MnMg2I6, two-dimensional (2D) nanosheet by DFT-HSE06 -> calculated largest gap near EF 4.026 eV, calculated ε(lowest unoccupied) − ε(highest occupied) 4.026 eV, highest spin moment of any atom 4.547 μB
In3PAs2 (P63mc) by SCAN0 -> calculated largest gap near EF 1.511 eV, calculated ε(lowest unoccupied) − ε(highest occupied) 1.511 eV; vs experimental value: In3PAs2 (alloy, F-43m): band gap 0.7 eV (0 K, transmission edge and photoluminescence)
BiRb3F6 (R3), neutral missing Rb atom (v_{Rb}) (site 1 of 3), supercell size: 30 atoms by DFT-HSE06 -> calculated largest gap near EF 4.513 eV, calculated ε(lowest unoccupied) − ε(highest occupied) 1.570 eV, total spin moment per cell 1 μB, highest spin moment of any atom 0.193 μB
TaO2F (Imma), neutral missing O atom (v_{O}) (site 1 of 2), supercell size: 32 atoms by DFT-PBEsol (remark: doubtful: the cell isn't fully relaxed) -> calculated largest gap near EF 2.876 eV, calculated ε(lowest unoccupied) − ε(highest occupied) 0.000 eV; vs experimental value: undoped TaO2F (Pm-3m): optical gap 4.1 eV (powder, diffuse reflectance)
HgO (C2/c), neutral H at an interstitial site (H_{i}), supercell size: 36 atoms by r2SCAN+D3(BJ) -> calculated largest gap near EF 1.440 eV, calculated ε(lowest unoccupied) − ε(highest occupied) 0.000 eV; vs experimental value: undoped HgO (montroydite, Pnma): band gap 1.9 eV
Bi4Cu3La3 (I-43d) by DFT-r2SCAN -> calculated largest gap near EF 0.450 eV, calculated ε(lowest unoccupied) − ε(highest occupied) 0.450 eV
MnSb2S4 (P-1), Se-on-S substitution (Se_{S}) (site 4 of 4), on 1 of 16 sublattice sites by DFT-HSE06 (remark: not the ground state) -> calculated largest gap near EF 1.572 eV, calculated ε(lowest unoccupied) − ε(highest occupied) 1.572 eV, total spin moment per cell 20 μB, highest spin moment of any atom 4.483 μB; vs experimental value: undoped MnSb2S4 (phase not stated): band gap 1.0 eV (600 to 750 K, thermal gap, electrical conductivity)
SnAl2O5 (Cmcm), Sb-on-Sn substitution (Sb_{Sn}), on 1 of 6 sublattice sites by DFT (LDA) (remark: doubtful: the moment doesn't fit the electron count, so bands are partly filled on this k-mesh) -> calculated largest gap near EF 2.303 eV, calculated ε(lowest unoccupied) − ε(highest occupied) 0.000 eV